With BEEF-vdW, we obtain for TlNaSe2 [R-3m, No. 166] (remark: without LO-TO splitting) a top zone-centre optical mode of 176 cm-1.
Calculations on Li3N [Pm-3m] (+1.5% uniaxial strain along [001]) with DFT (PBEsol) (remark: without LO-TO splitting) yield a top zone-centre optical mode of 688 cm-1.
With DFT (r2SCAN), we obtain for Ti2VSi2 [P4/mbm] (+1% uniaxial strain along [110]) (remark: without LO-TO splitting) a top zone-centre optical mode of 490 cm-1.
Calculations on Nb3Ta2Ti [P4/mmm, No. 123] (uniaxially strained by +1.5% along [110]) with hybrid DFT (HSE06) (remark: without LO-TO splitting) yield a top zone-centre optical mode of 203 cm-1.
Calculations on GaPd2La [R-3m, No. 166] (constrained to the LaNi2Ga lattice) with hybrid DFT (HSE06) (remark: without LO-TO splitting) yield a top zone-centre optical mode of 247 cm-1.
Calculations on SrBaLi2Sb2 [P-3m1, No. 164] (constrained to the Li2BaCaSb2 lattice) with DFT (PBEsol) (remark: without LO-TO splitting) yield a top zone-centre optical mode of 371 cm-1.
With DFT (PBEsol), we obtain for La2BaO3 [P-3m1, No. 164] (remark: without LO-TO splitting) a top zone-centre optical mode of 327 cm-1.
With hybrid DFT (HSE06), we obtain for L12 Pt3Sn [Pm-3m] (+2% biaxial strain in the (001) plane, other dimensions held) (remark: without LO-TO splitting) a top zone-centre optical mode of 159 cm-1.
With DFT (LDA), we obtain for Sn2TiO6 [P-31m, No. 162] (constrained to the ZrSn2O6 lattice) (remark: without LO-TO splitting) a top zone-centre optical mode of 636 cm-1.
Calculations on orthorhombic MgSiN2 [Pna2_1, No. 33] with DFT (r2SCAN) (remark: without LO-TO splitting) yield a top zone-centre optical mode of 968 cm-1. Measurements on MgSiN2 (Pna21) find a highest zone-centre phonon of 1026 cm⁻¹ (wurtzite-derived orthorhombic, powder, Raman).
Calculations on ScYSi [P4/nmm, No. 129] with HSEsol (remark: without LO-TO splitting) yield a top zone-centre optical mode of 279 cm-1.
With DFT (PBEsol), we obtain for Ga2Cu2HfMg [P-3m1, No. 164] (remark: without LO-TO splitting) a top zone-centre optical mode of 287 cm-1.
Calculations on InAsS4 [I-4, No. 82] with DFT (PBEsol) (remark: without LO-TO splitting) yield a top zone-centre optical mode of 401 cm-1.
Calculations on I2Br [C2, No. 5] (uniaxially strained by +2% along [010]) with rVV10 (remark: without LO-TO splitting) yield a top zone-centre optical mode of 158 cm-1.
With DFT (PBEsol), we obtain for SnHf2 [Cmmm, No. 65] ((100) plane strained biaxially by +2%, remaining dimensions unchanged) (remark: without LO-TO splitting) a top zone-centre optical mode of 166 cm-1.
Calculations on Cs4SSe [R-3m, No. 166] with PET-OMAD-S (machine-learned potential) (remark: without LO-TO splitting) yield a top zone-centre optical mode of 141 cm-1.